Calculated properties

compound  symmetry  system  expt.  theory  remark  result
AlGa₂Sb₃  P3m1  biaxial ε∥ = +1.6%, (0001) plane  -  GGA-PBE  -  E_strain 4.712 meV atom⁻¹; average in-plane stress (tensile positive) 1.589 GPa
ordered Ge₀.₂₅Si₀.₇₅  P6̄m2  biaxial ε∥ = +1.5%, (112̄0) plane  -  GW (G0W0 from PBE)  -  theoretical bandgap 0.7 eV
RuCoNiGe6  Imm2  -  -  PET-OMat-S (machine-learned potential)  -  bulk elastic modulus 117 GPa
VTaCN  R3m  -  -  GGA-PBEsol  -  ΔEf -0.9 eV per atom
BiI₃ (bismuth triiodide)  P3̄  -  volume 41.94 Å³/atom (diffraction)  PBE+D3(BJ)  -  atomic volume 45 Å3/atom
AlMo  Cmmm  +4.5% [100] uniaxial strain, lateral dimensions fixed  -  r²SCAN  without LO-TO splitting  highest Γ-point phonon frequency 338 1/cm
ordered CsZnCl₁.₅Br₁.₅  P6̄m2  -  -  PBEsol+D3(BJ)  -  atomic volume 27 Å3/atom
ordered Al₀.₂₅Ga₀.₇₅P₀.₇₅As₀.₂₅  Cm  -  -  MACE-MPA-0 (machine-learned potential)  -  atomic volume 21 Å3/atom
ordered In₀.₅Ga₀.₅P₀.₇₅As₀.₂₅  R3m  +3% [0001] uniaxial strain, lateral dimensions fixed  -  rSCAN  -  effective mass of electrons 0.05 m0
Sc3Ta2N3O4  I-4m2  -  -  PW91  -  DOS near EF (about ±0.4 eV) 0.419 states/eV per atom
TaTiHfN₃  P3m1  -  -  PET-OMAD-S (machine-learned potential)  -  frequency of the lowest Γ-point optical mode (negative values denote imaginary frequencies) 107.0 1/cm
ordered InTe₀.₅Se₀.₅  P6₃mc  -  -  HSE06@PBE  -  theoretical bandgap 0.7 eV